With r²SCAN+rVV10, we obtain for pyrite-type GeO2 a bulk modulus of 287 GPa. Measurements on GeO2 (P42/mnm) find a bulk modulus of 259 GPa (single crystal, ultrasonics).
With HSE06 hybrid DFT, we obtain for scheelite HfGeO4 a calculated least direct gap of 6.40 eV, a density of 8.46 g/cm³ and an energy above competing phases of -17 meV/atom.
With r2SCAN meta-GGA, we obtain for orthorhombic Nd2S3 a bulk modulus of 78 GPa.
Calculations on the (10-10) surface of hexagonal TaCr2 (P63/mmc) (no spin) with r2SCAN meta-GGA yield a surface energy of 3.49 J/m².
With r2SCAN meta-GGA, we obtain for the (012) surface of CdTiO3 (Pnma) a surface energy of 1.10 J/m².
With Boltzmann equation in PET-OMat, on a structure that the potential relaxed and DFT didn't, we obtain for orthorhombic SrSnO3 (Pnma) (temperature: 300) a share of the lattice thermal conductivity that is tunnelling between modes at 300 K by the Boltzmann equation in a learned potential of 11.75 %, a share of the heat-carrying phonons' scattering that is by four-phonon collisions at 300 K by the Boltzmann equation in a learned potential of 9.4 %, a free path beyond which half of the heat is carried at 300 K by the Boltzmann equation in a learned potential of 17.2 nm, a lattice thermal conductivity along a at 300 K by the Boltzmann equation in a learned potential of 3.78 W/(m K), a lattice thermal conductivity along b at 300 K by the Boltzmann equation in a learned potential of 4.46 W/(m K) and a lattice thermal conductivity along c at 300 K by the Boltzmann equation in a learned potential of 3.79 W/(m K).
Calculations on tetragonal TaVO4 (I41md) with r²SCAN+U yield a largest atomic moment of 1.54 μB, a magnetisation of 0.35 T and a lead of parallel spins over the best other order of 6 meV per magnetic atom.
Calculations on the (0 0 1) surface of tetragonal CuIn3P2Se2 (P-4m2) with r²SCAN+rVV10 yield a surface energy of 0.38 J/m².
Calculations on the (0001) surface of rhombohedral Ho3VO6 (R-3) with r2SCAN meta-GGA yield a surface energy of 1.38 J/m².
With r2SCAN meta-GGA, we obtain for the (10-13) surface of RaSr2O3 (P-3m1) a surface energy of 0.59 J/m².
Calculations on monoclinic BiIn3S6 (P21/m) with r²SCAN+rVV10 yield a calculated band gap of 1.87 eV.
Calculations on fluorite-type RaF2 with r2SCAN meta-GGA yield a lattice thermal conductivity in its best direction at 300 K by the Boltzmann equation in r2SCAN of 8.64 W/(m K) and a rise in the lattice thermal conductivity in r2SCAN at 300 K with one isotope of each element of 0 %.
Calculations on monoclinic Zn2Sn2Sb3P (C2) (temperature: 600, bands: hse06, doping: 19) with Boltzmann transport with scattering in proportion to the density of states (r²SCAN's bands fitted to HSE06's, with spin-orbit coupling) yield a Seebeck coefficient with 10¹⁹ electrons per cm³ at 600 K, with scattering in proportion to the density of states of -76 μV/K and a Seebeck coefficient with 10¹⁹ holes per cm³ at 600 K, with scattering in proportion to the density of states of 161 μV/K.
With r2SCAN meta-GGA, we obtain for monoclinic Ti3SnO8 (P2) an electronic permittivity by r2SCAN of 5.88.
Calculations on orthorhombic Mg2InAsN4 (Pmn21) with Boltzmann equation in the hybrid HSE06 yield a share of the lattice thermal conductivity that is tunnelling between modes at 300 K by the Boltzmann equation in HSE06 of 0.40 %, a ratio of the best direction's lattice thermal conductivity to the worst's at 300 K by the Boltzmann equation in HSE06 of 1.33, a lattice thermal conductivity in its worst direction at 300 K by the Boltzmann equation in HSE06 of 32.47 W/(m K), a mean width of the phonons, as a share of their frequency, in HSE06 at 300 K of 0.5 % and a mean lattice thermal conductivity at 300 K by the Boltzmann equation in HSE06 of 39.39 W/(m K).
With Boltzmann equation in r²SCAN, with Cd's mass set to 24.3, we obtain for chalcopyrite CdSiAs2 (I-42d) (temperature: 300, mass of: Cd, mass: 24.3) a share of the lattice thermal conductivity that is tunnelling between modes at 300 K by the Boltzmann equation in r2SCAN, with one element's mass changed of 0.67 %, a share of the heat-carrying phonons' scattering that is by four-phonon collisions at 300 K by the Boltzmann equation in r2SCAN, with one element's mass changed of 14.9 %, a free path beyond which half of the heat is carried at 300 K by the Boltzmann equation in r2SCAN, with one element's mass changed of 204.2 nm, a lattice thermal conductivity along a at 300 K by the Boltzmann equation in r2SCAN, with one element's mass changed of 17.44 W/(m K), a lattice thermal conductivity along b at 300 K by the Boltzmann equation in r2SCAN, with one element's mass changed of 17.44 W/(m K) and a lattice thermal conductivity along c at 300 K by the Boltzmann equation in r2SCAN, with one element's mass changed of 15.23 W/(m K).
With r2SCAN meta-GGA, we obtain for rocksalt DyBi (remark: 4f moments left out) a net magnetic moment of 0.00 μB per atom.
Calculations on CuMnVO4 (Cmcm) with r²SCAN+U with the gap of HSE06, with independent particles yield a film's extinction coefficient k at 193 nm of 0.96 and a film's refractive index n at 193 nm of 1.97.
With r²SCAN+rVV10, we obtain for tetragonal Y5AuSe4 (I4/m) a formation energy of -1.85 eV per atom.
Calculations on zincblende BeSe (F-43m) with HSE06 hybrid DFT yield a calculated band gap of 3.47 eV. In experiments on it, the band gap is 4.3 eV (adamantine, 300 K).
Calculations on the (1 0 1) surface of orthorhombic BaMg10Ag2 (Fmmm) with r2SCAN meta-GGA yield a work function of 3.35 eV.
Calculations on KNaPtTe2 (Cmc21) with r²SCAN+rVV10 yield a volume of 30.9 Å³ per atom.
With r2SCAN meta-GGA, we obtain for Ba4SI3 (P2/c) a density of 4.97 g/cm³, an energy above competing phases of 31 meV/atom, a cohesive energy of 3.62 eV/atom and a states at Fermi level of 0.47 per eV per atom.
Calculations on rhombohedral CaNi(CO3)2 (R-3) with HSE06, on the structure from r²SCAN+U yield an electronic permittivity of 2.90.
With r2SCAN meta-GGA, we obtain for the (11-21) surface of hexagonal Fe3GaGe2 (P6/mmm) a work function of 4.45 eV.
With r2SCAN meta-GGA, we obtain for cubic Mo3Fe3C (Fd-3m) a largest atomic moment of 2.78 μB, a magnetisation of 1.01 T, a size of the spin polarisation at Fermi level of 15 % and a lead of parallel spins over the best other order of 80 meV per magnetic atom.
With r2SCAN meta-GGA, we obtain for TaMnSi (P-62m) a largest atomic moment of 2.56 μB, a magnetisation of 0.00 T, a size of the spin polarisation at Fermi level of 0.00 % and a lead of parallel spins over the best other order of -138 meV per magnetic atom.
With r²SCAN+rVV10, we obtain for tetragonal ZnAl2GeN4 (I-42m) a volume of 10.8 Å³ per atom.
Calculations on orthorhombic Y3NiSn2 (Pnma) with r²SCAN+rVV10 yield a ratio of the second-greatest to the greatest of the three principal plasma energies of 0.71, a share of sunlight that a flat surface absorbs of 51 %, a transmittance of daylight through a film 10 nm thick of 31 %, a plasmonic quality −ε1/ε2 at 1064 nm of 0.00, a reflectance at 1064 nm of 55 % and a contrast of the reflectance between polarisations at 1064 nm of 9 points.
Calculations on LiCa3Si2N5 (C2/c) with r2SCAN meta-GGA yield a volume of 12.3 Å³ per atom.
Calculations on monoclinic Ca2Hf3O8 (C2/m) (gap: HSE06, wavelength: 589, thickness: 500) with an independent-particle absorption spectrum (r²SCAN, shifted to HSE06's gap) yield a calculated height of the onset of absorption above the band gap of 0.45 eV, a refractive index at 589 nm of 1.91 and a birefringence at 589 nm of 0.089.
With HSE06 hybrid DFT, we obtain for rhombohedral PbGe(BO3)2 (R-3) a calculated least direct gap of 6.03 eV and a calculated band gap with spin-orbit coupling of 5.18 eV.